1. gallium ferrite [P63/mmc, No. 194], spins up-up-down-down: DFT-LDA magnetic moment 0.00 μB per atom [lab value: FeGaO3 (orthorhombic Pc2_1n, Pna21): saturation moment per atom = 0.09 μB (ceramic, 5 K, vibrating sample magnetometry)]
2. PtAg2Sn4 [C2/m, No. 12]: r2SCAN+SOC volume 22.5 Å³ per atom
3. cadmium titanate [I4/mcm, No. 140]: TPSS (remark: doubtful: it includes the strain energy of another functional's geometry) formation energy -2.24 eV per atom [lab value: CdTiO3 (α): formation enthalpy = -294.42 kcal/mol (298 K)]
4. C2H6Cl5TaTe [Cmc21, No. 36], at 3 GPa: r2SCAN+rVV10 reciprocal of the direction-averaged inverse hole effective mass 1.308 m0
5. Au8Zn2Al [C2/m, No. 12], -3% biaxial strain in the (100) plane: HSE near-Fermi-level density of states (DOS, window half-width ≈ 0.4 eV) 0.233 states/eV per atom
6. ZrGaAl2 [P4/mmm, No. 123]: MACE-MPA-0 (machine-learned potential) frequency of the lowest Γ-point optical mode (negative values denote imaginary frequencies) 126.4 cm⁻¹
7. C12H12N2Te2 [P-1, No. 2], at 1.5 GPa: PET-OMAD-S+D3(BJ) (machine-learned potential) volume 9.7 Å³ per atom [lab value: C12H12N2Te2 (P-1) at ambient pressure: volume = 11.63 Å³/atom (93 K, diffraction)]
8. ordered Sr0.5Ca0.5Te2 [P4/nbm, No. 125], +0.8% uniaxial strain along [110]: HSEsol theoretical direct band gap 1.689 eV
9. FePdF6 [R-3]: SevenNet-l3i5 (machine-learned potential) frequency of the lowest Γ-point optical mode (negative values denote imaginary frequencies) 91.07 cm⁻¹
10. YAG [Ia-3d, No. 230], on the lattice of Y3Fe5O12: r²SCAN (remark: without LO-TO splitting) maximum zone-center phonon frequency (no LO-TO splitting) 785 cm⁻¹ [lab value: unstrained Y3Al5O12 (garnet, Ia-3d): highest zone-centre phonon = 857 cm⁻¹ (powder, 300 K, Raman spectroscopy)]
11. Tl2HfBr5I [I4mm, No. 107]: M11 theoretical direct band gap 8.679 eV, optical transition energy (median) 12.50 eV
12. Mn3Co [I4/mmm, No. 139]: PET-OMat-S (machine-learned potential) incompressibility 120 GPa